r2SCAN+rVV10 gives Fe2P-type BaI$_2$ a net magnetic moment of 0.0 μB per atom.
r2SCAN+rVV10 gives BaNiSi in P4/nmm a net magnetic moment of 0.0 μB per atom.
PBE gives Cr3O2(BO3)2 in P-1 a net magnetic moment of 0.0 μB per atom.
r²SCAN gives LaLuS$_3$ in Cmcm a density of 5.76 g/cm³, an energy above competing phases of -10 meV/atom and a cohesive energy of 5.87 eV/atom.
PBE predicts that LuNi4Cu in P-6m2 has a volume of 14 Å³ per atom.
HSE06 predicts that ZnIn$_2$SnN$_4$ in Pm has a calculated least direct gap of 0.23 eV.
PBE predicts that MnPt2N in I4/mmm has a largest atomic moment of 2.65 μB, a magnetisation of 0.73 T, a size of the spin polarisation at Fermi level of 6 % and a lead of parallel spins over the best other order of 43 meV per magnetic atom.
r²SCAN predicts that YCo4B4 in P42/nmc has a formation energy of -0.4 eV per atom.
r2SCAN+rVV10 predicts that Ag$_2$ReCl$_6$ in R-3 has a volume of 23 Å³ per atom. Experimentally, it has a volume of 23.19 Å³/atom (293 K, diffraction).
r2SCAN+rVV10 predicts that CrSbS$_3$ in Pnma has a largest atomic moment of 2.75 μB, a magnetisation of 0.34 T and a lead of parallel spins over the best other order of 1 meV per magnetic atom. In experiments on CrSbS3 (Pnma), the ordered moment is 2.37 μB (for Cr, neutron powder diffraction).
r2SCAN+rVV10 predicts that wurtzite-derived Mg$_2$SbN$_3$ has a net magnetic moment of 0.0 μB per atom.
r2SCAN+rVV10 predicts that ClO$_2$F in P1 has a density of 2.25 g/cm³ and a cohesive energy of 2.28 eV/atom.
r2SCAN+rVV10 gives Fr$_2$CsBr$_5$ in C2/m a volume of 39 Å³ per atom.
r²SCAN predicts that Mn$_2$RuO$_6$ in P4$_2$/mnm has a largest atomic moment of 2.50 μB and a magnetisation of 0.54 T.
r2SCAN+rVV10 predicts that RbCu$_2$F$_5$ in C2/c has a density of 4.51 g/cm³, an energy above competing phases of 31 meV/atom and a cohesive energy of 3.87 eV/atom.
r2SCAN+U+rVV10 gives FeWO$_4$Br in Imm2 a density of 4.97 g/cm³ and an energy above competing phases of 76 meV/atom.
r2SCANh gives SrYCuH6 in I4mm a calculated band gap of 0.5 eV.
r2SCAN+D4 predicts that chalcopyrite AgAlSe$_2$ has a volume of 24 Å³ per atom. As measured, it has a volume of 23.83 Å³/atom (diffraction).
r2SCAN+U gives K$_4$LiMnFe$_4$O$_{10}$ in I-42d a formation energy of -1.8 eV per atom.
r²SCAN predicts that YNi$_3$ in R-3m has a largest atomic moment of 0.38 μB, a magnetisation of 0.14 T, a size of the spin polarisation at Fermi level of 36 % and a lead of parallel spins over the best other order of 4 meV per magnetic atom. When YNi3 (R-3m) is measured, the ordered moment is 0.065 μB (for Ni, neutron diffraction) and the saturation moment per atom is 0.04 μB.
r²SCAN gives CuNi4O5 in C2 a formation energy of -1.1 eV per atom.
r²SCAN gives In4Ga2Bi3 in R-3m a net magnetic moment of 0.0 μB per atom.
r²SCAN predicts that MnCu in Pnma has a volume of 13 Å³ per atom.
PBE predicts that Ti$_3$MoC$_2$Se$_2$ in P2$_1$/m has a bulk modulus of 165 GPa.